Calculated properties

Mo1 Se4 Sn1 (space group P2/m) by r2SCAN+rVV10 → mean atomic volume 23.8 Å³/atom
Ag3 Cd1 Ni1 Se4 (space group P$\bar{4}$3m), ferromagnetic (110) sheets with alternating magnetization by RPBE → mean atomic volume 26.3 Å³/atom
Ge1 Pt2 Si1 (space group P2$_{1}$/c) by WC → mean atomic volume 15.8 Å³/atom
α-cristobalite silica by r2SCAN → mean atomic volume 14.4 Å³/atom [experimental value: volume = 14.11 Å³/atom (10 K, diffraction)]
Zn3SSe2 (space group P3m1) by SevenNet-0 (machine-learned potential) → mean atomic volume 22.5 Å³/atom
MgZn4O5 (space group C2/m) by PBEsol → mean atomic volume 9.6 Å³/atom
C2 Si1 Ta1 (space group P3m1), under biaxial strain of +0.5% in the (0001) plane by PBE → mean atomic volume 12.5 Å³/atom
Co3 Cu3 W2 (space group Amm2) by PET-OMat-S (machine-learned potential) → mean atomic volume 12.2 Å³/atom
L12 Pt$_{3}$In (space group Pm$\bar{3}$m), under biaxial strain of -0.8% in the (111) plane by LDA → mean atomic volume 15.5 Å³/atom [experimental value: unstrained Pt3In (Pm-3m): volume = 15.86 Å³/atom (diffraction)]
Cu1 Mg2 (space group Fddd), uniaxial [010] strain of +2% by r2SCAN → mean atomic volume 17.9 Å³/atom [experimental value: unstrained Cu1 Mg2 (Fddd): volume = 18.22 Å³/atom (diffraction)]
Cd4 Se5 Zn1 (space group Imm2) by PBE → mean atomic volume 28.4 Å³/atom
Mo1 S4 W1 (space group P$\bar{6}$m2), under biaxial strain of +2% in the (0001) plane by PET-OMAD-S+D3(BJ) (machine-learned potential) → mean atomic volume 16.9 Å³/atom
MoVS4 (space group P-3m1) by PBE+D3(BJ) → mean atomic volume 16.9 Å³/atom
Sc2ZnO4 (space group R3m) by SevenNet-l3i5 (machine-learned potential) → mean atomic volume 12.6 Å³/atom
HfZrO$_{4}$ (HZO) (space group Pc), under biaxial strain of +0.75% in the (100) plane by PBE → mean atomic volume 12.0 Å³/atom
Cr1 N6 Nb4 Zr1 (space group P3m1) by PET-OMat-S (machine-learned potential) → mean atomic volume 10.8 Å³/atom
Ag1 As2 (space group Pnnm) by PBE → mean atomic volume 23.1 Å³/atom
Ni1 Ru1 (space group Pm$\bar{3}$m), at p = 1.5 GPa by PBE → mean atomic volume 12.3 Å³/atom
MnP-type IrSi (space group Pnma) by PBEsol → mean atomic volume 14.0 Å³/atom [experimental value: volume = 13.99 Å³/atom (diffraction)]
InGaPAs (space group R3m) by PBE → mean atomic volume 25.1 Å³/atom
K3RbSeS4 (space group R3m) by vdW-DF-cx → mean atomic volume 31.3 Å³/atom
Bi1 Cr1 Mo1 Sb3 (space group Pm), uniaxial [100] strain of +2.4% by PW91 (remark: doubtful) → mean atomic volume 25.7 Å³/atom
Co1 Fe3 Ni2 (space group P3m1) by PET-OMat-S (machine-learned potential) → mean atomic volume 10.6 Å³/atom
As2 Se2 Sn1 Ti1 (space group Imm2) by PBE → mean atomic volume 22.3 Å³/atom
PbSnHf2O6 (space group P4/mmm) by r2SCAN → mean atomic volume 13.8 Å³/atom
Fe1 Mn1 Ni1 Pd1 (space group Pmmm) by PBE → mean atomic volume 13.1 Å³/atom
Co6HfZr2Si6 (space group C2/m) by r2SCAN → mean atomic volume 13.2 Å³/atom
MgZnO2 (space group Pmc21), +0.8% uniaxial strain along [100] by LDA → mean atomic volume 11.7 Å³/atom
Cs2 F12 Zn3 Zr1 (space group R$\bar{3}$m), under biaxial strain of +3.6% in the (0001) plane by PBE → mean atomic volume 18.7 Å³/atom
Al1 Ga1 P2 (space group P$\bar{4}$m2), under biaxial strain of -1% in the (001) plane by PBE → mean atomic volume 20.6 Å³/atom
Ga3 In1 O6 (space group Cm) by GFN1-xTB (tight binding) → mean atomic volume 11.9 Å³/atom
Hf1 S4 W1 (space group Cmmm) by PBEsol → mean atomic volume 20.0 Å³/atom